DFT results

DFT (r2SCAN) gives strontium yttrium tantalum oxide (Sr2YTaO6) in No. 87 a calculated band gap of 4.40 eV. Measurements on Sr2YTaO6 (P21/c) find an optical gap of 4.7 eV (at room temperature, from the onset of optical absorption).

hybrid DFT (HSE06) predicts that a Mn(i)^{0} center in La-Mn-Al compound LaMn4Al8 in No. 139 (26-atom supercell, referenced to the pure elements) (remark: not the ground state; doubtful: it includes the strain energy of another functional's geometry) has a formation energy of 4.09 eV.

DFT (r2SCAN) predicts that K2SbScTe4 in No. 10 (remark: doubtful) has a hole mass (harmonic mean over directions) of 0.598 m_e.

WC predicts that a free-standing 2D crystal of S2Se6Sn3Ti has an ionization potential of 5.93 eV.